DFT results

Within revPBE, P6Ta5 in P6_3/mcm, no. 193 (remark: doubtful: it includes the strain energy of another functional's geometry) is found to have a formation energy of -0.55 eV/atom.

In the lab, InSb (F-43m) shows a formation enthalpy of -30.5 kJ/mol. Within DFT-PBE, InSb-I is found to have a formation energy of -0.12 eV/atom.

GaN5Sc4 in C2/m, no. 12 was studied in DFT-PBEsol, where its formation energy equals -1.67 eV/atom.

BrF4P in P4/nmm, no. 129 was studied in DFT (LDA), where its formation energy equals -2.00 eV/atom.

Within DFT (LDA), CGe2 in I4/mmm, no. 139 (remark: doubtful: it includes the strain energy of another functional's geometry) is found to have a formation energy of 1.35 eV/atom.

Within DFT-r2SCAN, La3GeN3O2 in Fmm2 is found to have a formation energy of -2.08 eV/atom.

BNa in P6_3/mmc, no. 194 was studied in optB88-vdW, where its formation energy equals 0.03 eV/atom.

PbCr2O4 in Ama2 was studied in PBE+U, where its formation energy equals -1.74 eV/atom.

Within r2SCAN+rVV10, AsGa3PSb in Imm2, no. 44 is found to have a formation energy of -0.33 eV/atom.

In the lab, Al3Ta (I4/mmm) shows a formation enthalpy of -95.3 kJ/mol (298 K, Knudsen effusion mass spectrometry). D022 Al3Ta in I4/mmm, no. 139 was studied in vdW-DF-cx, where its formation energy equals -0.30 eV/atom.

Within DFT (LDA), S2SeZn3 in P3m1, no. 156 is found to have a formation energy of -0.82 eV/atom.

Ni4AuCuSn2 in Amm2 was studied in WC (remark: doubtful: it includes the strain energy of another functional's geometry), where its formation energy equals -0.08 eV/atom.

Within TPSS, TiMoN2 in P-6m2 is found to have a formation energy of -0.91 eV/atom.

MnSiY in P4/nmm, no. 129 was studied in DFT-PBE (remark: doubtful: it includes the strain energy of another functional's geometry), where its formation energy equals -0.59 eV/atom.

Ba3O4Sr in Pm-3m, no. 221 was studied in DFT-PBE (remark: doubtful), where its formation energy equals -2.54 eV/atom.

Within DFT-PBE, CNScTi in R3m, no. 160 is found to have a formation energy of -1.27 eV/atom.

EuGaRh in Pnma, no. 62 was studied in PBE+U, where its formation energy equals -0.60 eV/atom.

Within SCAN, C2HfVW in R3m, no. 160 (remark: doubtful: it includes the strain energy of another functional's geometry) is found to have a formation energy of -0.46 eV/atom.

B5In2P7 in R3m, no. 160 was studied in DFT-PBEsol, where its formation energy equals -0.12 eV/atom.

S4SnTi in C2/m, no. 12 was studied in DFT-PBE (remark: doubtful: it includes the strain energy of another functional's geometry), where its formation energy equals -0.76 eV/atom.

Within TPSS, O4Y2Zn in R3m, no. 160 (remark: doubtful: it includes the strain energy of another functional's geometry) is found to have a formation energy of -2.88 eV/atom.

Measurements on NiTi (phase not stated) find a formation enthalpy of -15.9 kcal/mol (298 K). NiTi in P4/nmm, no. 129 was studied in DFT-PBE, where its formation energy equals -0.31 eV/atom.

CoIr in Pm, no. 6 was studied in PET-OMat-S (machine-learned potential), where its formation energy equals 0.05 eV/atom.

Within SevenNet-0 (machine-learned potential), Hf3ZrO8 in I-42m is found to have a formation energy of -3.49 eV/atom.